tetragonal AlB2P2As (I-4m2, No. 119), +1% biaxial strain in the (001) plane by PBEsol -> calculated smallest direct gap 0.536 eV
trigonal Ca3S2Te (P-3m1, No. 164), -2.25% biaxial strain in the (0001) plane, other dimensions held by TASK -> calculated smallest direct gap 3.071 eV
trigonal RbK2I3 (P-3m1, No. 164) by DSH -> calculated smallest direct gap 6.623 eV
tetragonal Ag2GaAlS4 (I-4, No. 82) by vdW-DF3-opt2 -> calculated smallest direct gap 1.409 eV
trigonal CsIrS2 (P-3m1, No. 164) by HSE06 -> calculated smallest direct gap 2.576 eV, hole mass (harmonic mean over directions) 0.902 m_e
Pb2BiNbO6 (C2/m), on the lattice of Ba2BiNbO6 by HSE06 -> calculated smallest direct gap 2.877 eV
rhombohedral LaScO3 (R3c, No. 161), on the lattice of YScO3 by GW (G0W0 from r2SCAN) -> calculated smallest direct gap 6.683 eV; vs experimental value: unstrained LaScO3 (Pnma): band gap = 6.0 eV (onset of optical conductivity)
tetragonal BP (P4_2/mnm, No. 136) by r2SCANh -> calculated smallest direct gap 2.022 eV; vs experimental value: BP (F-43m): smallest direct gap = 4.25 eV (film, photo- and electroreflectance)
NaK2OCl (P4/mbm) by HSE06 -> calculated smallest direct gap 2.702 eV
Mg3SSe2 (Immm), +2% biaxial strain in the (001) plane by DD-RSH-CAM -> calculated smallest direct gap 3.257 eV
SrSO4 (I41/amd), on the lattice of CaSO4 by r2SCAN -> calculated smallest direct gap 7.343 eV
trigonal Ti2GeO6 (P-31m, No. 162), on the lattice of Ti2SnO6 by HSE06 -> calculated smallest direct gap 3.210 eV